Computed values

Experiment gives KNO3 (R3m) a = 5.47, c = 8.992 Å (298 K, diffraction). Experiment gives KNO3 (niter, aragonite type, Pnma) a density of 2.105 g/cm³ (299 K, X-ray).
Task: estimate the DFT-PBEsol result for KNO3 (space group R3m, rhombohedral).
Answer: length of lattice vector a 5.409 Å, length of lattice vector c 9.010 Å, D_calc 2.206 g/cm3, mean nearest-neighbour distance 1.563 Å, min. O–1NN distance 1.259 Å and maximum distance from O to its first-shell neighbors 1.259 Å